DFT results

According to MS2, KSrCO3F (Amm2) (under +2% of biaxial strain in the (11-20) plane) has a calculated widest DOS gap near the Fermi level EF of 4.385 eV and a calculated E_LUMO − E_HOMO of 4.385 eV. In experiments on unstrained KSrCO3F (P-6m2), the optical gap is 6.36 eV (single crystal, UV transmission cut-off wavelength).